## trigonal Cd2ZnS2Te in P3m1, (11-20) surface plane, 4.1 Å thick film
PBEsol results
ionization energy: 5.81 eV

## rhombohedral molybdenum disulfide
r²SCAN+rVV10 results
hole mass (harmonic mean over directions): 0.727 m_e
experiment: MoS2 (2H, P63/mmc): hole mass = 0.8 m_e (in the basal plane, 20 K, ARPES)

## monoclinic Pb4Sn4S7Se in Pm, antimony at the tin position (Sb_Sn) (site 1 of 4), 1-in-8 replacement
PBEsol results
theoretical gap between filled and empty levels: 0.000 eV

## FeRu2Ni2Cu in C2
PBEsol results
remark: not the ground state
theoretical band gap: 0.00 eV

## tetragonal Mn2IrCo2NiGa2 in P-4m2
MACE-MPA-0 (machine-learned potential) results
volume: 12.7 Å³ per atom

## orthorhombic Cs2AgVS4 in Fddd, tin at the vanadium position (Sn_V), 16.7% Sn doping
HSE06 results
net spin moment of the cell: 1 μB
largest spin moment on one atom: 0.109 μB

## hexagonal YZnSn in P63/mmc, indium at the tin position (In_Sn), 1-in-12 replacement
LDA results
remark: doubtful: it includes the strain energy of another functional's geometry
substitution energy: 0.34 eV

## GaAl3N2As2 in P3m1, Ge substituting for As (next to 4 Al), 1 in 8
MS2 results
remark: doubtful: it includes the strain energy of another functional's geometry
substitution energy: 1.37 eV

## MnSe2O5 in C2/c, (001) surface, 5.1 Å film
r2SCAN results
ionization energy: 5.00 eV

## tetragonal CaPdIn5 in P4/mmm, neutral indium vacancy (V_In) (12-fold site), 28-atom supercell, referenced to the pure elements
PET-OMat-S (machine-learned potential) results
formation energy: 0.85 eV

## AlB2-type niobium diboride, bromine at the boron position (Br_B), 1-in-16 replacement
PBEsol+DMFT results
largest lasting moment of a d shell in the paramagnet: 0.110 μB
largest instantaneous moment of a d shell: 1.698 μB

## trigonal Zr6Bi2As in P31m
LDA results
density of states within about 0.4 eV of the Fermi level: 0.859 states/eV per atom

## monoclinic Cd3Zn3Te3SSe2 in Cm
HSE06 results
formation energy: -0.67 eV per atom

## trigonal Fe2Ni7 in P-31m
EAM (force field) results
shear modulus (Hill average): 99.70 GPa
Young's modulus (Hill average): 259.4 GPa
Poisson's ratio (Hill average): 0.301
longitudinal speed of sound in a polycrystal: 6.210 km/s
transverse speed of sound in a polycrystal: 3.315 km/s
elastic Debye temperature: 501.5 K

## rhombohedral In6AlAs6Sb in R3m
r²SCAN0 results
theoretical widest gap near the Fermi level: 1.032 eV
theoretical gap between filled and empty levels: 1.032 eV

## Ir5RhAl6 in Cmmm, neutral Rh-on-Ir antisite (site 2 of 3), 36-atom cell, from the pure elements
PBEsol results
formation energy: -0.34 eV

## HfZr2Se3Te3, antimony at the tellurium position (Sb_Te) (site 3 of 3) in a sheet, 1-in-9 replacement
vdW-DF3-opt2 results
remark: doubtful
work function: 5.32 eV

## hexagonal Y2CSe in P63/mmc
HSE06 results
theoretical widest gap near the Fermi level: 0.540 eV
theoretical gap between filled and empty levels: 0.540 eV

## marcasite-type ruthenium dinitride, (100) surface plane, 4.1 Å thick film
r2SCAN results
density of states within about 0.2 eV of the Fermi level: 0.604 states/eV per atom

## hexagonal Pt2SnSi2 in P63/mmc, arsenic at the tin position (As_Sn), 1-in-8 replacement
BEEF-vdW results
density of states within about 0.4 eV of the Fermi level: 0.350 states/eV per atom

## gamma-titanium aluminide in P4/mmm, molybdenum at the titanium position (Mo_Ti), 1-in-16 replacement
r2SCAN results
density of states within about 0.4 eV of the Fermi level: 0.765 states/eV per atom

## monoclinic Ag2SiTe3 in Cm, mercury at the silver position (Hg_Ag), 1-in-12 replacement
r2SCAN results
remark: doubtful
substitution energy: 0.67 eV

## monoclinic Pb4Hf3TiO12 in Pm, tin at the lead position (Sn_Pb) (site 3 of 3), 1-in-8 replacement
r²SCAN+rVV10 results
substitution energy: 0.34 eV

## trigonal SrH2S2 in P-3m1, 2D sheet, 2 layers thick
LDA results
hole mass (harmonic mean over directions): 0.760 m_e

## monoclinic GeBiSbTe4 in P2, neutral antimony interstitial (Sb_i), 28-atom supercell, referenced to the pure elements
HSE06 results
remark: doubtful: it includes the strain energy of another functional's geometry
formation energy: 0.02 eV

## monoclinic Ca2AlTaO6 in P21/c, (010) surface plane, 8.1 Å thick film
HSE06 results
surface energy: 1.52 J/m²

## tetragonal MgCd2Hg2S5 in I-4m2
PBEsol results
theoretical band gap: 0.69 eV

## orthorhombic Ca3CrN3 in Cmcm, (001) surface plane, 7.5 Å thick film
r2SCAN results
largest spin moment on one atom: 0.742 μB

## BaGaAlTe4, (100)-oriented film, ~8 Å thick, indexed on the ordered crystal's axes, outermost Te replaced by Se
PBEsol results
theoretical smallest direct gap: 2.034 eV

## orthorhombic calcium peroxide (CaO2) in Immm, (001) surface plane, 13.7 Å thick film
LDA results
ionization energy: 4.14 eV

## orthorhombic Cu2InAlO4 in Imm2, germanium at the aluminum position (Ge_Al), 1-in-4 replacement
PET-OMat-S (machine-learned potential) results
substitution energy: 4.47 eV

## FeCo4 in I4/m, (100) surface, 9.4 Å film
WC results
work function: 4.25 eV